vdW-DF-cx run on MgZn3O4 (magnesium zinc oxide) (space group Amm2, orthorhombic), under uniaxial strain of -2.4% in the [010] direction finished: computed min. direct gap = 1.265 eV; vs experimental value: Mg0.25Zn0.75O (alloy, wurtzite, P63mc): band gap 3.8 eV (film, 300 K, optical absorption)
SevenNet-0 (machine-learned potential) run on Ru2Co2NiSi10 (ruthenium cobalt nickel silicide) (space group R3m, rhombohedral), under uniaxial strain of -0.75% in the [0001] direction finished: energy relative to the unstrained structure = 0.199 meV atom⁻¹, uniaxial stress (tension positive) = -0.620 GPa
MACE-MPA-0+D3(BJ) (machine-learned potential) run on Ga6NAs5 (space group P3m1, trigonal) finished: bulk elastic modulus = 76 GPa
DFT (PBEsol) run on Fe3GaB (space group Pm-3m), spins ferromagnetic finished: DOS within ~0.4 eV of EF = 0.892 states/eV per atom, spin polarisation of the electronic states near the Fermi level = -53.79 %, largest single-site spin moment (m_max) = 1.373 μ_B
HSE06@PBE run on Ge3Si7 (space group Cm, monoclinic), under uniaxial strain of -2.4% in the [010] direction finished: computed min. direct gap = 1.116 eV
CHGNet 0.3.0 (machine-learned potential) run on Li-Rh-Pt-Ga compound Li2RhPtGa4 (space group R-3m, rhombohedral), (0001) biaxial strain, ε = -1% finished: atomic volume = 14.4 Å3/atom
DFT (r2SCAN) run on PbSrZr2O6 (lead strontium zirconium oxide) (space group I-42m, tetragonal) finished: atomic volume = 14.0 Å3/atom
DFT (LDA) run on GeSi2O6 (space group C222, orthorhombic), under uniaxial strain of -1.5% in the [001] direction finished: atomic volume = 14.4 Å3/atom
revPBE run on SC16 GaAs, under an applied pressure of 1 GPa (remark: doubtful) finished: frequency of the lowest Γ-point optical mode (negative values denote imaginary frequencies) = 59.38 1/cm
DFT (PBEsol) run on WMo2Si6 (tungsten molybdenum silicide) (space group C222, orthorhombic), (010) biaxial strain, ε = +0.75% finished: atomic volume = 13.4 Å3/atom
hybrid DFT (HSE06) run on ScInGa2O6 (scandium indium gallium oxide) (space group P-3m1, trigonal), (10-10) in-plane biaxial strain of -3%, no out-of-plane cell relaxation finished: computed E_gap = 4.26 eV
SevenNet-l3i5+D3(BJ) (machine-learned potential) run on Cs3CdCl5 (space group I4/mcm) finished: atomic volume = 35.7 Å3/atom
DFT (PBEsol) run on δ′-Ti2N, (001) biaxial strain, ε = -1.5% finished: unit cell dimension a = 4.044 angstrom, unit cell dimension c = 8.851 angstrom, crystal density = 5.035 g/cm³, average nearest-neighbor distance = 2.029 angstrom, shortest N–neighbor distance in the first coordination shell = 2.029 angstrom, d_max from N to its first coordination shell = 2.041 angstrom; vs experimental value: unstrained Ti2N (P42/mnm): density 4.91 g/cm³ (X-ray density); unstrained Ti2N (α, tetragonal, I41/amd): a = 4.14, c = 8.805 Å
DFT (PBEsol) run on CoFe2O4 (cobalt iron oxide) (space group Fd-3m, cubic), under an applied pressure of 10 GPa finished: unit cell dimension a = 7.945 angstrom, crystal density = 6.215 g/cm³, average nearest-neighbor distance = 1.874 angstrom, shortest O–neighbor distance in the first coordination shell = 1.860 angstrom, d_max from O to its first coordination shell = 1.909 angstrom, volumetric change = -3.738 %; vs experimental value: CoFe2O4 (Fd-3m) at ambient pressure: density 5300 kg/m³ (literature input to plate model); CoFe2O4 (spinel, Fd-3m) at ambient pressure: a = 8.39 Å (298 K)
hybrid DFT (HSE06) run on FeSe (space group Fm-3m) (remark: not the ground state) finished: computed E_gap = 0.00 eV
MACE-MPA-0 (machine-learned potential) run on MnGeO4 (space group Cmmm), +3% shear strain between [001] and [010] finished: energy relative to the unstrained structure = 3.762 meV atom⁻¹, shear stress = 4.183 GPa
PBEsol+D3 run on In3GaS4 (space group P3m1) finished: me* = 0.14 m0
rev-vdW-DF2 run on AuTlI4 (gold thallium iodide) (space group P21/c, monoclinic) (remark: doubtful: the gap is so narrow that the bands may be crossed or inverted) finished: computed E_gap = 0.10 eV
DFT (PBEsol) run on layered α-LiAlO2, under uniaxial strain of +1% in the [0001] direction finished: energy relative to the unstrained structure = 0.492 meV atom⁻¹, uniaxial stress (tension positive) = 2.507 GPa
revPBE run on cubic CaTiO3 (space group Pm-3m, cubic) finished: me* = 0.59 m0
DFT (PBE) run on Ba2Pd4PSb3 (space group P4mm, tetragonal) finished: enthalpy of formation = -0.69 eV/atom
HSEsol run on WMoO4 (tungsten molybdenum oxide) (space group P-6m2, hexagonal), (0001) biaxial strain, ε = -1% finished: computed min. direct gap = 2.148 eV
DFT (PBEsol) run on cubic Laves phase LuAl2 finished: bulk elastic modulus = 88 GPa
DFT (PBE) run on Co4GeSi3 (space group R3, rhombohedral), (0001) biaxial strain, ε = -1.5% finished: energy relative to the unstrained structure = 6.321 meV atom⁻¹, average in-plane stress (σxx + σyy)/2 (tensile > 0) = -5.955 GPa
MACE-MPA-0 (machine-learned potential) run on Co-Pt-Pd-Zn compound Co3Pt3PdZn (space group P4mm, tetragonal) finished: C44 = 114.2 GPa
DFT (r2SCAN) run on Zr3Ti5Si8 (zirconium titanium silicide) (space group Pmm2, orthorhombic), under an applied pressure of 4 GPa finished: DOS within ~0.4 eV of EF = 0.508 states/eV per atom
PET-OMAD-S (machine-learned potential) run on rhombohedral CsGeBr3 (space group R3m), +2% biaxial strain in the (0001) plane, other dimensions held finished: energy relative to the unstrained structure = 2.625 meV atom⁻¹, average in-plane stress (σxx + σyy)/2 (tensile > 0) = 0.587 GPa
r²SCAN+rVV10 run on TaS2 (space group R-3m) (remark: without LO-TO splitting) finished: highest phonon wavenumber at q = 0 (without LO–TO splitting) = 381 1/cm; vs experimental value: TaS2 (2H, P63/mmc): highest zone-centre phonon 404 cm⁻¹ (single crystal, 300 K, Raman spectroscopy)
DFT (PBEsol) run on Ga2ScBN4 (space group Pm, monoclinic) (remark: doubtful) finished: hole effective mass mh* harmonically averaged over directions = 3.167 m0
DFT (r2SCAN) run on Cd3SeTe2 (space group C222, orthorhombic), (100) biaxial strain, ε = -4.5% finished: d_max from Se to its first coordination shell = 2.681 angstrom, strain perpendicular to the (100) plane = 5.499 %
GFN1-xTB (tight binding) run on Ga2AlP2As (space group P3m1, trigonal) (remark: without LO-TO splitting) finished: highest phonon wavenumber at q = 0 (without LO–TO splitting) = 366 1/cm
DFT (PBEsol) run on Cu3Se2Te (space group P3m1, trigonal), (0001) biaxial strain, ε = +2% finished: computed E_gap = 0.00 eV